| Formula | Symmetry | Case | Functional | Remark | Result | observed |
|---|---|---|---|---|---|---|
| monoclinic ordered Mg0.4Cd0.6S0.2Te0.8 | Cm, no. 8 | - | PBEsol | - | calculated widest gap near the Fermi level 1.172 eV; calculated gap between filled and empty levels 1.172 eV | - |
| ZrSnSe4 | Cmc21 | Hf substituting for Zr, 1 in 6 | vdW-DF-cx | - | calculated widest gap near the Fermi level 0.469 eV; calculated gap between filled and empty levels 0.469 eV | - |
| orthorhombic Br3KSr | Cmcm, no. 63 | Cl_Br (next to 2 K and 2 Sr), on 1 of 18 sublattice sites | DD-PBE0 | - | calculated widest gap near the Fermi level 7.206 eV; calculated gap between filled and empty levels 7.206 eV | - |
| 3R-gallium monoselenide | - | - | r2SCAN+rVV10 | - | calculated widest gap near the Fermi level 1.426 eV; calculated gap between filled and empty levels 1.426 eV | band gap 2.0 eV |
| monoclinic ordered NaAlS0.5Se1.5 | C2, no. 5 | neutral V_Se (site 2 of 2), simulation box of 48 atoms | MN15 | - | calculated widest gap near the Fermi level 4.539 eV; calculated gap between filled and empty levels 4.539 eV | - |
| La2W2O9 | P-1 | Ti substituting for W (5-fold site), 1 in 4 | HSE06 | - | calculated widest gap near the Fermi level 4.900 eV; calculated gap between filled and empty levels 4.900 eV | - |
| Zn8S4Se3Te | Pmm2 | neutral S-on-Se antisite (site 2 of 2), 32-atom cell | HSE06 | - | calculated widest gap near the Fermi level 1.917 eV; calculated gap between filled and empty levels 1.917 eV | - |
| orthorhombic BeSiN2 | Pna21 | In substituting for Be, 1 in 8 | PBEsol | - | calculated widest gap near the Fermi level 3.691 eV; calculated gap between filled and empty levels 0.107 eV | - |
| rhombohedral I6LaRbTl2 | R3, no. 146 | Pb_Tl (site 1 of 2), on 1 of 6 sublattice sites | DD-RSH-CAM | - | calculated widest gap near the Fermi level 2.620 eV; calculated gap between filled and empty levels 1.654 eV; net spin moment of the cell 1 μB; largest spin moment on one atom 0.385 μB | - |
| rock-salt PbSe | Fm-3m | Hf substituting for Pb, 6.25% Hf | r2SCAN | doubtful: the moment doesn't fit the electron count, so bands are partly filled on this k-mesh | calculated widest gap near the Fermi level 0.986 eV; calculated gap between filled and empty levels 0.000 eV | undoped PbSe (Fm-3m): band gap 0.28 eV (300 K) |
| zinc-blende aluminum monophosphide | F-43m, no. 216 | - | HSE06 | - | calculated widest gap near the Fermi level 2.337 eV; calculated gap between filled and empty levels 2.337 eV | band gap 2.45 eV (300 K, indirect absorption edge) |
| Ba2BiTaO6 | C2/m | H substituting for O (4-fold site), 1 in 18 | B3LYP | doubtful: the cell isn't fully relaxed | calculated widest gap near the Fermi level 1.973 eV; calculated gap between filled and empty levels 1.542 eV; net spin moment of the cell 1 μB; largest spin moment on one atom 0.204 μB | Ba2BiTaO6 (R-3): band gap 3.2 eV (film, 40 nm, optical absorption) |
| zircon-type gadolinium orthovanadate | - | Cl_O, on 1 of 24 sublattice sites | HSE06 | doubtful | calculated widest gap near the Fermi level 2.624 eV | - |
| TlGaF6 | R-3 | Al substituting for Ga, 1 in 4 | PBEsol+D3(BJ) | doubtful | calculated widest gap near the Fermi level 2.925 eV | - |
| alpha-technetium(III) chloride | - | Ru_Tc, on 1 of 6 sublattice sites | r2SCAN+rVV10 | doubtful: the cells may be in different spin or electronic states, so their differences needn't come from the stated change | calculated widest gap near the Fermi level 0.625 eV; calculated gap between filled and empty levels 0.625 eV | - |
| BeCu2I4 | I-42m | neutral Be interstitial, 35-atom cell | r2SCAN | - | calculated widest gap near the Fermi level 2.473 eV; calculated gap between filled and empty levels 2.473 eV | - |